{"compound": "calcium manganese zinc arsenide CaMnZnAs2", "space_group": "P3m1", "method": "DFT-r2SCAN", "density-of-states mass of the electrons [mₑ]": 2.01, "electron mass in the lightest direction [mₑ]": 0.53, "electron mass in the heaviest direction [mₑ]": 4.38, "electrons' distance to the next band at their edge [eV]": 0.21, "density-of-states mass of the holes [mₑ]": 0.55, "hole mass in the lightest direction [mₑ]": 0.28}
{"compound": "zirconium vanadium antimonide ZrVSb", "space_group": "P-3m1", "method": "DFT-r2SCAN", "density [g/cm³]": 7.50, "energy above competing phases [meV/atom]": 152, "cohesive energy [eV/atom]": 4.73, "states at Fermi level [per eV per atom]": 0.48}
{"compound": "Na4CaIn2 intermetallic", "space_group": "C2/m", "method": "DFT-r2SCAN", "magnetic moment [μB per atom]": 0.0}
{"compound": "L21 Cu2TiAl", "method": "DFT-r2SCAN", "root-mean-square Fermi velocity [10⁵ m/s]": 5.53}
{"compound": "TaIr intermetallic", "space_group": "P4/mmm", "method": "DFT-PBE", "lowest plasma frequency of any direction [eV]": 7.39, "highest plasma frequency of any direction [eV]": 7.43, "root-mean-square Fermi velocity [10⁵ m/s]": 6.85, "resistivity times mean free path [10⁻¹⁶ Ω m²]": 6.4, "resistivity times mean free path, along the best axis [10⁻¹⁶ Ω m²]": 6.3, "resistivity times mean free path, along the worst axis [10⁻¹⁶ Ω m²]": 6.8}
{"compound": "GeBr2", "space_group": "Pnnm", "method": "optB86b-vdW", "density [g/cm³]": 4.38}
{"compound": "Li2BaBr4", "space_group": "I-42m", "method": "r2SCAN+rVV10", "density [g/cm³]": 3.95, "cohesive energy [eV/atom]": 3.58}
{"compound": "MgB2C2", "space_group": "Cmce", "method": "DFT-HSE06", "calculated least direct gap [eV]": 1.99, "density [g/cm³]": 2.45, "energy above competing phases [meV/atom]": -86}
{"compound": "HgMo3Te2Se4", "space_group": "P-6m2", "method": "r2SCAN+rVV10", "formation energy [eV per atom]": -0.5}
{"compound": "ZnCH2F4", "space_group": "F-43m", "method": "DFT-r2SCAN", "density [g/cm³]": 2.86, "cohesive energy [eV/atom]": 3.73}
{"compound": "barium tantalum niobium oxide BaTaNbO6", "space_group": "Pc", "method": "r2SCANh", "calculated least direct gap [eV]": 4.65, "density [g/cm³]": 6.79}
{"compound": "sodium niobium sulfide NaNbS2", "space_group": "P6_3/mmc", "method": "DFT-r2SCAN", "magnetic moment [μB per atom]": 0.0}
{"compound": "rubidium lithium bismuth fluoride Rb2LiBiF6", "space_group": "P4/mmm", "method": "DFT-HSE06", "magnetic moment [μB per atom]": 0.0}
{"compound": "ordered BaSe0.5S0.5", "space_group": "R-3m", "method": "a calculation of effective masses (r2SCAN on HSE06's structure, without spin-orbit coupling)", "hole mass in the lightest direction [mₑ]": 0.97, "hole mass in the heaviest direction [mₑ]": 1.00, "holes' distance to the next band at their edge [eV]": 0.00, "least vertical distance from the electrons' band to the next, near its edge, in r2SCAN [eV]": 2.77, "holes' least distance to the next band, among the states near their edge [eV]": 0.00, "distance from the electrons' edge to the other spin's [eV]": 0.00}
{"compound": "BaMg2P2", "space_group": "P-3m1", "method": "DFT-r2SCAN", "volume [Å³ per atom]": 25}
{"compound": "potassium yttrium platinum arsenide KYPt2As2", "space_group": "P6_3/mmc", "method": "DFT-PBEsol", "logarithmic mean energy of the phonons that couple [meV]": 8.1, "London penetration depth without defects [nm]": 65, "coherence length without defects [nm]": 60, "spread of the superconducting gap over the Fermi surface [%]": 51, "product of λ and the phonons' mean square energy [meV²]": 119}
{"compound": "Na5CN2", "space_group": "R-3m", "method": "r2SCAN, from the optical spectrum", "plasma energy of the free electrons [eV]": 3.52}
{"compound": "BiSeI", "space_group": "Pnma", "method": "r2SCAN+D4", "formation energy [eV per atom]": -0.5, "measured": "formation enthalpy -103 kJ/mol (at 298 K, by electromotive force measurements)"}
{"compound": "potassium lithium hafnium telluride K2Li2HfTe4", "space_group": "C2/m", "method": "DFT-r2SCAN", "remark": "without LO-TO splitting", "highest zone-center phonon [cm⁻¹]": 371}
{"compound": "Ba2PbO3", "space_group": "P-1", "method": "r2SCAN+rVV10", "density [g/cm³]": 7.31, "energy above competing phases [meV/atom]": 21, "cohesive energy [eV/atom]": 5.03}
{"compound": "strontium nickel copper silicide SrNiCuSi", "space_group": "R3m", "method": "DFT-PBEsol", "density [g/cm³]": 5.34, "states at Fermi level [per eV per atom]": 0.45}
{"compound": "Sm2B3C2", "space_group": "Cmmm", "method": "PBEsol, harmonic", "lowest optical phonon at Γ (negative if imaginary) by PBEsol [cm⁻¹]": 90, "highest phonon at Γ without the LO shift by PBEsol [cm⁻¹]": 1560, "lowest phonon among the waves that double the cell (negative if imaginary) by PBEsol [cm⁻¹]": 12, "most imaginary phonon (negative, or 0 if there is none) by PBEsol [cm⁻¹]": 0, "top of the phonon spectrum by PBEsol [cm⁻¹]": 1560, "mean phonon frequency by PBEsol [cm⁻¹]": 461}
{"compound": "K3BP2", "space_group": "C2/c", "method": "r2SCAN+rVV10", "formation energy [eV per atom]": -0.5}
{"compound": "aluminum tungsten oxide AlWO4", "space_group": "C2/m", "method": "DFT-HSE06", "calculated band gap [eV]": 2.4}
{"compound": "InAlAs2", "space_group": "R3m", "method": "DFT-r2SCAN", "least direct gap in r2SCAN, from whose bands the model starts [eV]": 1.00}
{"compound": "thallium beryllium fluoride TlBeF3", "space_group": "Cmc2_1", "method": "r2SCAN, of the electrons alone, at long wavelengths", "refractive index": 1.615, "birefringence": 0.059}
{"compound": "sodium lithium tungsten oxide Na3LiW2O8", "space_group": "P1", "system": "gap: G0W0", "method": "the Bethe-Salpeter equation (on r2SCAN's bands, from G0W0's gap)", "calculated photon energy of the first bright exciton (counted from G0W0's gap) [eV]": 4.70}
{"compound": "Ge2O3Te", "space_group": "Ima2", "method": "DFT-r2SCAN", "Fröhlich coupling α of the electrons": 1.10, "binding of the electrons' large polaron [meV]": 62.9, "Fröhlich coupling α of the holes": 2.91, "binding of the holes' large polaron [meV]": 173.6, "mean energy of the longitudinal polar phonons [meV]": 56, "electronic permittivity behind the polarons": 3.59}
{"compound": "silver tin antimonide AgSnSb", "space_group": "P2_13", "method": "DFT-PBEsol", "formation energy [eV per atom]": 0.1}
{"compound": "barium tin hydride BaSnH", "space_group": "Cmcm", "method": "DFT-r2SCAN", "magnetic moment [μB per atom]": 0.0}
{"compound": "Li2B2S5", "space_group": "Cmcm", "method": "r2SCAN+rVV10 with independent particles and HSE06's gap, at long wavelengths", "long-wave birefringence by independent particles": 0.420, "long-wave refractive index by independent particles": 2.09}
{"compound": "C3N4", "space_group": "I-42m", "method": "DFT-r2SCAN", "calculated band gap [eV]": 3.2}